Calculated properties

When a 2D form of ZrSn2S6 is calculated with GGA-PBE, the VBM depth below vacuum is 6.64 eV.

When WS2 (R3m) is measured, the ionisation energy is 5.74 eV (film, 1 layer). We ran PBE+D3(BJ) on a 2D form of tungsten disulphide in #194 (2-layer slab) and found that its VBM depth below vacuum is 5.28 eV.

We ran HSE06 hybrid DFT on a 2D form of rhombohedral chromium(III) bromide (1 layer thick) and found that its VBM depth below vacuum is 7.46 eV.

We ran HSE06@PBE on the (11-20) facet of InAlN2 in #156 (5.0 Å thick) and found that its VBM depth below vacuum is 5.97 eV.

We ran GGA-PBE on the (100) surface of CsO3Cl in Pmn21 (9.8 Å film) and found that its VBM depth below vacuum is 6.25 eV.

We ran PW91 on the (001) surface of rock-salt PbSe in Fm-3m (18.3 Å film) and found that its VBM depth below vacuum is 4.57 eV.

We ran GGA-PBEsol on the (100) facet of matlockite (PbFCl) in #129 (4.1 Å thick) and found that its VBM depth below vacuum is 7.03 eV.

We ran PBE0@PBE on the (110) facet of Ga2SeS in #31 (10.4 Å thick) and found that its VBM depth below vacuum is 6.41 eV.

We ran GGA-PBE on the (110) facet of half-Heusler ZrCoSb (4.3 Å thick) and found that its VBM depth below vacuum is 3.84 eV.

When a 2D form of platinum(IV) sulfide in #164 (3-layer slab) is calculated with PBE+D3(BJ), the VBM depth below vacuum is 5.40 eV.

When a (001)-cut slab of scandium mononitride (approximately 14 Å thick, with In on the outermost Sc sites) is calculated with WC, the VBM depth below vacuum is 4.11 eV.

We ran HSE06@PBE on a 2D form of PtSTe (remark: doubtful) and found that its VBM depth below vacuum is 6.59 eV.

When a sheet of SnGeSe2 in Pmc21 (3 layers) is calculated with DFT-LDA (remark: doubtful), the VBM depth below vacuum is 4.06 eV.

We ran HSE06@PBE on a 2D form of MoSeTe in #156 (1 layer thick) (remark: doubtful) and found that its VBM depth below vacuum is 5.61 eV.

When the (11-20) facet of LaLuCO in #160 (7.1 Å thick) is calculated with r2SCAN meta-GGA, the VBM depth below vacuum is 2.69 eV.

We ran r2SCAN meta-GGA on the (11-20) surface of AlBN2 in P3m1 (7.1 Å film) and found that its VBM depth below vacuum is 5.11 eV.

When a 2D form of InGaSe2 in #164 (3-layer slab) is calculated with PBE+D3(BJ) (remark: doubtful), the VBM depth below vacuum is 5.54 eV.

When a 2D form of SnPtS2Se2 in #6 (1 layer thick) is calculated with DFT-LDA (remark: doubtful), the VBM depth below vacuum is 6.02 eV.

We ran r2SCAN meta-GGA on the (0001) facet of titanium sesquioxide in #167 (6.9 Å thick) and found that its VBM depth below vacuum is 3.36 eV.

When the (010) facet of hafnium titanate in #11 (5.5 Å thick) is calculated with HSE06 hybrid DFT, the VBM depth below vacuum is 8.50 eV.

When the (010) facet of InAl3AsBi3 in #8 (11.1 Å thick) is calculated with r²SCAN+rVV10, the VBM depth below vacuum is 4.64 eV.

When the (110) facet of CuScSe2 in #122 (4.0 Å thick) is calculated with GGA-PBEsol, the VBM depth below vacuum is 5.50 eV.

We ran PBE+D3(BJ) on a 2D form of BiSbTe3 in #160 (2-layer slab) (remark: doubtful) and found that its VBM depth below vacuum is 4.83 eV.

We ran DFT-LDA on the (001) facet of m-zirconium dioxide (10.4 Å thick) and found that its VBM depth below vacuum is 7.42 eV.

Experimentally, GeSe (orthorhombic (GeS-type, Pnma)) has an ionisation energy of 5.47 eV (photoemission). When a 2D form of α-germanium monoselenide in #62 (4-layer slab) is calculated with DFT-LDA, the VBM depth below vacuum is 4.47 eV.

When the (100) facet of Sr2MgB2S6 in #12 (9.7 Å thick) is calculated with GGA-PBE, the VBM depth below vacuum is 4.02 eV.

When the (010) surface of Sc2TiSiO7 in Cm (4.3 Å film) is calculated with r2SCAN meta-GGA, the VBM depth below vacuum is 5.52 eV.

When the (010) facet of Ge2SiN4 in #11 (4.6 Å thick) is calculated with DFT-LDA, the VBM depth below vacuum is 6.17 eV.

When the (111) surface of vacancy-ordered double perovskite Rb2SnCl6 in Fm-3m (5.8 Å film) is calculated with r2SCAN meta-GGA, the VBM depth below vacuum is 7.25 eV.

When the (110) facet of YPbPSe in #123 (8.9 Å thick) is calculated with GGA-PBE, the VBM depth below vacuum is 3.44 eV.

We ran GGA-PBE on the (11-20) surface of Cd3SSeTe in P3m1 (6.5 Å film) and found that its VBM depth below vacuum is 5.52 eV.

When the (100) facet of zirconium titanate in #119 (5.8 Å thick) is calculated with GGA-PBEsol, the VBM depth below vacuum is 6.66 eV.